Calculated properties

compound & symmetry & case & theory & remark & result & lab value \\
\hline
Fe4Co3PdB4 & Amm2 & - & PBEsol+DMFT & - & largest paramagnetic-state d-shell local moment at long times 1.045 μB; largest instantaneous d-shell magnetic moment 2.002 μB; quasiparticle mass enhancement 2.079 & - \\
C$_{10}$H$_8$N$_2$S$_2$ & P2$_1$/c & under 2 GPa pressure & HSE06+D3 & - & cell volume per atom 9.7 Å³/atom & C10H8N2S2 (P21/c) at ambient pressure: volume = 10.94 Å³/atom (153 K, diffraction) \\
VFeCoGa intermetallic & F$\bar{4}$3m & ε_[001] = +1.6%, uniaxial & MS1 & - & density of states within about 0.2 eV of the Fermi energy 0.494 states/eV per atom; mean Fermi velocity ⟨v$_F$⟩ 2.008 10⁵ m/s; spin polarisation near the Fermi level 99.35 %; largest local spin magnetic moment μ$_{spin}$ 0.803 μB; strain-induced change in total energy 0.498 meV per atom; uniaxial stress (+ tensile, − compressive) 0.845 GPa & - \\
KLiTeBr$_4$Cl$_2$ & C2 & - & MACE-MPA-0+D3(BJ) (machine-learned potential) & without LO-TO splitting & maximum zone-center phonon frequency (no LO-TO splitting) 278 cm-1 & - \\
VS$_2$ (vanadium(IV) sulfide) & Pa$\bar{3}$ & - & r2SCAN+D3(BJ) & - & isotropic shear modulus μ (Hill approximation) 68.51 GPa; VRH-averaged elastic modulus E 166.6 GPa; largest local spin magnetic moment μ$_{spin}$ 2.504 μB; isotropic Poisson ratio (VRH) 0.216; polycrystalline longitudinal sound velocity 7.061 km/s; polycrystalline transverse sound velocity 4.250 km/s & - \\
Sc4GaN5 & I4/m & - & DFT-PBEsol & - & hole effective mass m$_h$* harmonically averaged over directions 0.384 m_0 & - \\
FeCo5Zn2 & I4/mmm & - & DFT-r2SCAN & - & net magnetization 1.37 Bohr magnetons per atom & - \\
CaBi$_3$Fe$_3$TiO$_{12}$ & R3 & - & MACE-MPA-0 (machine-learned potential) & - & c$_{44}$ 41.69 GPa; isotropic Poisson ratio (VRH) 0.295; polycrystalline longitudinal sound velocity 4.954 km/s; polycrystalline transverse sound velocity 2.672 km/s; Θ$_D$ (elastic) 379.6 K & - \\
NbCu$_7$ intermetallic & Fm$\bar{3}$m & biaxially strained by +0.8% in the (001) plane & PBEsol+DMFT & - & theoretical energy band gap 0.00 eV & - \\
V3AlN & Cmcm & - & MACE-MPA-0 (machine-learned potential) & - & lowest zone-center optical phonon frequency (negative if imaginary) 118.7 cm-1 & - \\
Rh$_2$MnIn intermetallic & P4/mmm & moments aligned in the same direction & WC & - & largest local spin magnetic moment μ$_{spin}$ 3.708 μB & - \\
YPd$_5$Al$_2$ intermetallic & I4/mmm & under 15 GPa pressure & DFT-r2SCAN & - & cell volume per atom 14.5 Å³/atom & - \\